crystal & symmetry & case & theory & result & experiment \\
\hline
Ag$_{2}$AlTlS$_{4}$ & No. 82 & - & PET-OMat-S (machine-learned potential) & bulk modulus B$_{0}$ 54 GPa & - \\
TaC & No. 194 & wurtzite input cell & r2SCAN & V/N 13 Å^3/atom & TaC (Fm-3m): volume = 11.04 Å³/atom (diffraction) \\